First-principles data

Ca2O6RuSc (R-3); DFT-PBE; magnetic moment: 0.30 Bohr magnetons per atom
Br2ClCsSc (P4/mmm); PET-MAD-S 1.6 (machine-learned potential); Voigt–Reuss–Hill shear modulus: 18.02 GPa; Hill-averaged Young's modulus: 45.56 GPa; max. Γ phonon freq. (computed cell): 294.2 cm-1
AlGaInP3 (11-20) surface (P3m1), slab thickness = 8.0 Å; HSE06@PBE; calculated energy gap: 2.09 eV
PdPtS4 (P2/m), ultrathin sheet, N = 2 layers; DFT-PBE; electron affinity: 5.07 eV
CuGaO6Ti2 (R3), Hg_Ga, 1 of 4 replaced; DFT-PBE; energy of substitution: 3.78 eV
H2MgMoO5 (P-1); DFT-PBE (remark: doubtful); electron effective mass m*: 3.63 m₀
beta-NaFeO2-type GeN2Zn; GLLB-SC; calculated minimum direct band gap: 2.777 eV [lab value: band gap = 3.42 eV (powder)]
MgZr (R-3m), (11-20) surface, 7.6 Å film; DFT-r2SCAN; surface energy γ: 1.43 J/m²
Cd2STe2Zn (11-20) surface (P3m1), slab thickness = 6.5 Å; DFT-PBEsol; ionisation energy: 5.40 eV
CaCo2P2 (I4/mmm); CHGNet 0.3.0 (machine-learned potential); volume: 14.0 Å3/atom
D023 Al3Zr (100) surface (I4/mmm), slab thickness = 6.0 Å; DFT-PBEsol; electron work function: 4.35 eV [lab value: Al3Zr (phase not stated): work function = 3.31 eV (1400 K, approximate)]
Ge7Si4Sn (Cm); DFT-PBE; unit-cell parameter a: 15.06 Å; b lattice parameter: 4.042 Å; c: 9.657 Å; interaxial angle β in the conventional cell: 105.9 deg
In2O8TaV (Amm2); DFT-PBEsol; crystallographic density Dx: 5.761 g/cm³; mean nearest-neighbour distance: 1.826 Å; unit-cell parameter a: 6.662 Å; b lattice parameter: 5.887 Å; c: 8.665 Å; average distance between V and its 4 nearest neighbours: 1.723 Å
Ge4Si (Imm2), v_Ge^× (site 3 of 5), 30-atom simulation cell; DFT-r2SCAN; mean outward relaxation of the nearest neighbours around the defect: -0.463 Å; maximum host-atom displacement: 0.889 Å
PdPtSi (I-4m2); r2SCAN+rVV10; D(E) averaged from about 0.4 eV below to about 0.4 eV above EF: 0.379 states/eV per atom
Ag4TiS4 (I-42m), (100) surface, 5.9 Å film; DFT-PBEsol; electron affinity: 4.55 eV
CuAlTe2 (I-42d), (110) surface, 8.5 Å film; PBE+D4; electron affinity: 4.12 eV
cubic perovskite CdCsF3 (Pm-3m), v_Cd^×, 40-atom simulation cell; DFT-PBE; mean outward relaxation of the nearest neighbours around the defect: 0.200 Å; maximum host-atom displacement: 0.200 Å
Ag3Pd (11-20) surface (P-6m2), slab thickness = 7.0 Å; DFT-PBEsol; surface energy γ: 1.35 J/m²
rock-salt PbSe (Fm-3m), (001) surface, 9.3 Å film; SevenNet-l3i5 (machine-learned potential); surface energy γ: 0.22 J/m²
Au3Ga4In2 (10-10) surface (P-3m1), slab thickness = 7.7 Å; DFT-PBE (remark: doubtful: it includes the strain energy of another functional's geometry); surface energy γ: 0.69 J/m²
AlGaInN3 (001) surface (P21), slab thickness = 9.8 Å; DFT (LDA); electron affinity: 4.66 eV
vacancy-ordered double perovskite Cs2I6Pt; PET-MAD-S 1.6 (machine-learned potential); ΔHf: -1.14 eV/atom
Mo2PtS8Ti (P3m1); GFN1-xTB (tight binding) (remark: doubtful: it relaxed to a cell whose proportions differ from the given one's by over 8%); D(E) averaged from about 0.4 eV below to about 0.4 eV above EF: 0.523 states/eV per atom